Simulation summary

* WMoN2 [P6_3/mmc, no. 194]: MACE-MPA-0 (machine-learned potential) lowest optical phonon at the zone centre (negative if imaginary) 86.11 cm⁻¹
* Zn2InAlO5 [P6_3/mmc, no. 194]: PBEsol mean electron mass 0.25 electron masses
* Lu2CrAl3 [P6_3/mmc, no. 194]: PBE volume 19.1 Å³ per atom
* Y4HfZrO10 [Amm2, no. 38], +2.25% biaxial strain in the (100) plane, other dimensions held: PBE mean distance to the nearest neighbour 2.159 Å, shortest distance from Y to its first shell of neighbours 2.248 Å, longest distance from Y to its first shell of neighbours 2.475 Å
* Ti2CS2 [I4/mmm, no. 139], +0.5% biaxial strain in the (001) plane: optB88-vdW energy relative to the unstrained cell 0.967 meV/atom, mean in-plane stress, positive in tension 1.588 GPa
* diaspore (HAlO2): revPBE theoretical band gap 6.02 eV
* Y2AlGaO6 [R3]: PBEsol volume 10.6 Å³ per atom
* La3Tl [Pm-3m, no. 221], +1% biaxial strain in the (001) plane: LDA+SOC density of states within about 0.2 eV of the Fermi level 1.367 states/eV per atom
* α-quartz SiO2 [P3221], +2% biaxial strain in the (0001) plane, other dimensions held: PET-OMAD-S (machine-learned potential) energy relative to the unstrained cell 2.697 meV/atom, mean in-plane stress, positive in tension 1.575 GPa
* Ti3Zn [Pmm2], -1.5% biaxial strain in the (001) plane: PBEsol volume 15.6 Å³ per atom
* rubidium fluoride (RbF) [Fm-3m, no. 225], +2% uniaxial strain along [110], other dimensions held: GW (G₀W₀@PBE) theoretical band gap 9.22 eV [lab value: unstrained RbF (Fm-3m): band gap = 10.3 eV]
* In2GaAl2As5 [R3m]: HSE06 theoretical smallest direct gap 0.999 eV
* YLuSi2O7 [C2, no. 5], -0.8% biaxial strain in the (001) plane: vdW-DF2 theoretical band gap 4.77 eV
* BaSrZrGeO6 [F-43m]: rigid-ion Morse (force field) (remark: without LO-TO splitting) top optical phonon 909 cm⁻¹
* SnGeSeTe, freestanding sheet, +3% uniaxial strain along a shortest lattice vector, other dimensions held: LDA (remark: doubtful) ionization potential 5.20 eV
* Y2ZnO4 [R3m, no. 160]: revPBE mean electron mass 0.41 electron masses
* InGaO3 [Cm], -3% biaxial strain in the (100) plane: AM05 theoretical band gap 1.01 eV [lab value: unstrained InGaO3 (β-Ga2O3 type, C2/m): band gap = 3.3 eV (approximate)]
* CdHgSn2S4 [P3m1]: r2SCAN density of states within about 0.2 eV of the Fermi level 0.185 states/eV per atom
* Li4NbCu3O8 [C2/m, no. 12], +4.5% biaxial strain in the (001) plane: PBEsol (remark: doubtful) density of states within about 0.4 eV of the Fermi level 0.313 states/eV per atom, largest spin moment on one atom 0.729 μB, energy relative to the unstrained cell 24.65 meV/atom
* chalcopyrite silver selenogallate: r2SCAN theoretical smallest direct gap 0.811 eV [lab value: band gap = 1.8 eV (chalcopyrite, 298 K, direct)]
* MgO [P4/nmm]: r2SCAN+rVV10 energy of formation -2.49 eV per atom [lab value: MgO (Fm-3m): formation enthalpy = -601.7 kJ/mol (298.15 K, coarse-grained)]
* ZnO [P63mc]: PBEsol energy of formation -1.49 eV per atom [lab value: ZnO (hexagonal, P63mc): formation enthalpy = -350.5 kJ/mol, or -1.816 eV/atom (298 K)]
* VMnNiSn [F-43m], at 16 GPa: LDA (VWN) net moment 0.00 μB per atom
* Ni3Sb [P6_3/mmc, no. 194], +1.5% biaxial strain in the (0001) plane: PBEsol (remark: without LO-TO splitting) top optical phonon 270 cm⁻¹
* Ge2O3H2 [R-3, no. 148], +2.25% shear strain between [11-20] and [1-100]: r2SCAN+D3(BJ) mean electron mass 0.88 electron masses
* InAlN2 [P3m1], +0.75% uniaxial strain along [1-100]: PBEsol hole mass (harmonic mean over directions) 0.416 m_e, energy relative to the unstrained cell 0.417 meV/atom, uniaxial stress, positive in tension 1.547 GPa
* ScGa3Al2N6 [P3m1], at 4 GPa: PBE change in volume -2.217 %
* PbAl2HfO6 [P4/mmm]: PBEsol (remark: doubtful: it includes the strain energy of another functional's geometry) energy of formation -2.63 eV per atom
* Na3VAs2Cl2 [Fmm2, no. 42], at 1 GPa: SCAN (remark: doubtful) mean electron mass 1.03 electron masses
* CSi2N4 [P2_1/m, no. 11]: PBEsol (remark: doubtful) mean electron mass 0.70 electron masses
* RuB2 [Pmmn], +2% uniaxial strain along [001]: PBEsol (remark: without LO-TO splitting) top optical phonon 848 cm⁻¹
* RhCo [Pm-3m, no. 221]: PW91 (remark: not the ground state) net moment 1.42 μB per atom